* Ru3Ir (Imm2, #44): PBE (remark: doubtful: it includes the strain energy of another functional's geometry) enthalpy of formation -0.03 eV atom⁻¹
* δ′-dititanium nitride: PBE (remark: doubtful: it includes the strain energy of another functional's geometry) enthalpy of formation -1.34 eV atom⁻¹; vs expt.: Ti2N (P42/mnm): formation enthalpy -397.4 kJ/mol (handbook value quoted as experimental)